* Hf2ZrGa3 (space group Cmmm), +0.75% biaxial strain in the (001) plane: HISS atomic volume 18.4 Å³/atom
* HfTiAu2 (space group P4mm), at 5 GPa: r2SCAN atomic volume 17.5 Å³/atom
* Ta-Mn-Ir-Rh compound Ta2Mn2Ir3Rh (space group Fmmm, #69): PBEsol+DMFT calculated electronic band gap 0.00 eV
* silver thallium bismuth chloride (Ag2TlBiCl6) (space group R3, #146): r2SCAN G_Hill 4.40 GPa, E_Hill 12.52 GPa, C11 34.74 GPa, C12 27.05 GPa, C13 23.42 GPa, C33 31.46 GPa
* barium rhodium germanide (BaRhGe3) (space group I4mm, #107): r2SCAN average DOS within approximately ±0.2 eV of the Fermi level 0.375 states/eV per atom, direction-averaged Drude plasma frequency 3.934 eV, intraband plasma energy for polarisation parallel to the basal plane 3.768 eV, bare c-axis plasma frequency ω_p,c 4.247 eV, direction-averaged resistivity scaling figure of merit (ρ_0λ) 20.25 10⁻¹⁶ Ω m², basal-plane ρλ 22.58 10⁻¹⁶ Ω m²
* AgCuGeS3SeSr (space group P1, #1): TASK calculated min. direct gap 1.081 eV
* scandium tantalum carbide (Sc2TaC2) (space group C2/c, #15): r2SCAN+SOC formation enthalpy -0.78 eV per atom
* AlGaO8Sb2 (space group P2, #3), +0.5% isotropic strain within the (001) plane: DD-r2SCANH calculated electronic band gap 4.85 eV
* Cl4KRbRuSe2 (space group I-4m2, #119): r2SCAN average electron effective mass 0.75 m0
* CaLa2Hg3 (space group P4/mmm): PBEsol formation enthalpy -0.58 eV per atom
* N2O2Pt (space group R-3m, #166): rVV10 (remark: doubtful: it relaxed to a cell whose proportions differ from the given one's by over 8%) lowest zone-centre optic mode frequency (negative when imaginary) 63.33 1/cm
* zirconium titanium platinum silicide (ZrTiPt2Si2) (space group P-4m2, #115), -4.5% isotropic strain within the (001) plane: LDA strain energy 53.11 meV atom⁻¹, avg. in-plane stress (+ = tension) -10.88 GPa
* 10H-silicon carbide (space group P3m1, #156): r2SCAN atomic volume 10.3 Å³/atom [experiment: volume 10.34 Å³/atom (diffraction)]
* gold indium bismuth antimonide (Au2In2BiSb) (space group P-4m2, #115): SCAN+rVV10 average DOS within approximately ±0.2 eV of the Fermi level 0.317 states/eV per atom
* SSe7TiZr3 (space group P3m1, #156), -0.5% isotropic strain within the (0001) plane: HSE06+D3 atomic volume 24.5 Å³/atom
* Co-Ni-Pd compound CoNiPd (space group Imm2, #44): PBEsol average DOS within approximately ±0.2 eV of the Fermi level 0.917 states/eV per atom, average Fermi velocity 3.199 10⁵ m/s, spin polarization around the Fermi energy -68.52 %, G_Hill 95.79 GPa, E_Hill 250.7 GPa, maximum spin magnetic moment on a single atom 1.900 μB
* yttrium scandium nitride (YScN2) (space group Pmmn, #59), -0.75% isotropic strain within the (001) plane: HSE06 calculated min. direct gap 0.939 eV
* VTaAl6 (space group P4/mmm): vdW-DF-C09 (remark: doubtful: the average over energy may be far from the value at the Fermi level itself, and can even change the other way) average DOS within approximately ±0.2 eV of the Fermi level 0.185 states/eV per atom
* Cs4Cu4Te3Se (space group Cm), -4.5% uniaxial strain along [100], other dimensions held: r2SCAN mean nearest-neighbour distance 2.826 Å, smallest first-neighbour distance of selenium 2.268 Å, distance from Se to its farthest first-shell neighbor 2.268 Å
* GeNbSi3Ti (space group C2, #5): PBEsol atomic volume 14.5 Å³/atom
* H4S3SeSr2 (space group Cm, #8): rVV10 maximum phonon frequency at Γ (simulation cell) 2574 1/cm, ΔH_mix relative to SrH2S2 (P-3m1) and SrH2Se2 (P-3m1) 1.448 meV atom⁻¹
* Ta-Rh-Cu compound Ta4RhCu (space group Cmmm, #65): r2SCAN+SOC atomic volume 16.5 Å³/atom
* Ta4Mo5 (space group P-3m1): r2SCAN formation enthalpy -0.20 eV per atom
* lead tin selenide (Pb3SnSe4) (space group R-3m, #166), -3% isotropic strain within the (0001) plane: PBEsol atomic volume 27.1 Å³/atom
* indium gallium sulfide (InGaS3) (space group Cmc2_1, #36), [100] axis strained uniaxially by -2%: MACE-MPA-0+D3(BJ) (machine-learned potential) strain energy 2.679 meV atom⁻¹, uniaxial normal stress (compression negative) -1.982 GPa
* Pd-Sn compound Pd3Sn (space group I4/mmm, #139): optB88-vdW average DOS within approximately ±0.2 eV of the Fermi level 0.378 states/eV per atom, average Fermi velocity 7.429 10⁵ m/s
* Hf-Pt compound HfPt (space group Pmma, #51): HSE06 formation enthalpy -1.13 eV per atom [experiment: HfPt (Cmcm): formation enthalpy -226 kJ/mol, or -1.171 eV/atom (experimental value quoted from Gachon et al.)]
* AlGa3P4 (space group P3m1): r2SCAN mass density 3.674 g cm⁻³, mean nearest-neighbour distance 2.361 Å, lattice parameter along the a axis 3.848 Å, length of lattice vector c 12.69 Å, ⟨d_NN⟩ (Al site, 4-fold coordination) 2.365 Å
* nickel phosphorus triselenide (space group C2/m, #12), +2.4% isotropic strain within the (001) plane: r2SCAN+rVV10 (remark: not the ground state; without LO-TO splitting) highest Γ-point phonon frequency 507 1/cm
* Cu2GeHgSSeTe2 (space group Cm, #8), [001] axis strained uniaxially by -2.4%: PBEsol calculated electronic band gap 0.00 eV
* Hf-Li-Ga compound Hf2LiGa (space group Fm-3m, #225): PBEsol atomic volume 17.4 Å³/atom
* Ag2I4Te (space group I4/m, #87), +0.8% isotropic strain within the (100) plane: HSE06 calculated min. direct gap 2.486 eV, strain energy 0.292 meV atom⁻¹, avg. in-plane stress (+ = tension) 0.139 GPa